Computed values

DFT (PBE) gives Al2AsSb in R3m (+0.8% biaxial strain in the (0001) plane) a mean electron mass of 0.08 m_e.

DFT-LDA predicts that tetragonal Ga3Ir in P4_2/mnm, no. 136 has a density of states within about 0.4 eV of the Fermi level of 0.220 states/eV per atom.

rev-vdW-DF2 gives monoclinic WSnS4 in P2/m, no. 10 a volume of 21.1 Å³/atom.

r2SCAN meta-GGA predicts that Au3CuSn4 in P2/m (-2.4% biaxial strain in the (010) plane) has a lattice constant a of 5.326 Å, a lattice constant b of 4.448 Å, a lattice constant c of 7.260 Å, a density of 10.90 g/cm³, a mean distance to the nearest neighbour of 2.709 Å and a shortest distance from Sn to its first shell of neighbours of 2.751 Å.

HSEsol predicts that LaY2LuO6 in P3m1 has a calculated band gap of 5.44 eV.

MACE-MPA-0 (machine-learned potential) gives trigonal TiZrSe4 in P-3m1, no. 164 (remark: doubtful: it includes the strain energy of another functional's geometry) an energy of formation of -1.18 eV/atom.

r2SCAN meta-GGA predicts that trigonal Mg2Cd4S3Se3 in P-3m1, no. 164 has a density of 5.538 g/cm³, a mean distance to the nearest neighbour of 2.737 Å, a lattice constant a of 3.879 Å, a lattice constant c of 19.13 Å and a mean distance from the Mg site to its 6 nearest neighbours of 2.665 Å.

Experiment gives unstrained Sn (Fd-3m) a volume of 34.19 Å³/atom (diffraction). DFT (PBEsol) gives α-Sn in Fd-3m (-0.75% biaxial strain in the (001) plane) a volume of 34.7 Å³/atom.

HSE06 hybrid DFT predicts that LiLaNb2O7 in I-4m2 has a calculated band gap of 3.07 eV.

DFT (PBE) predicts that ScSr2TaO6 in Pmm2 (remark: doubtful) has a longest distance from Ta to its first shell of neighbours of 2.100 Å.

As measured, unstrained InP (F-43m) has a volume of 25.03 Å³/atom (diffraction). GFN1-xTB (tight binding) predicts that wurtzite indium phosphide in P6_3mc, no. 186 (under biaxial strain of -1% in the (11-20) plane) has a volume of 26.4 Å³/atom.

DFT-LDA predicts that trigonal Ge3Si in P-3m1, no. 164 (under biaxial strain of -1% in the (11-20) plane) has a strain normal to the (11-20) plane of 0.536 %.

DFT (PBE) predicts that cubic TiHfSrSnO6 in F-43m, no. 216 has a calculated band gap of 2.36 eV.

DFT (PBEsol) predicts that HfWN2 in P-6m2 (remark: without LO-TO splitting) has a top optical phonon of 605 cm-1.

Experiment gives NiWO4 (wolframite, P2/c) a band gap of 2.97 eV. HSE06 hybrid DFT gives NiWO4 in P2/c (spins alternating (100) planes) a calculated band gap of 3.81 eV.

DFT-LDA predicts that orthorhombic VW3S8 in Pmm2, no. 25 (remark: doubtful: it includes the strain energy of another functional's geometry) has an energy of formation of -1.02 eV/atom.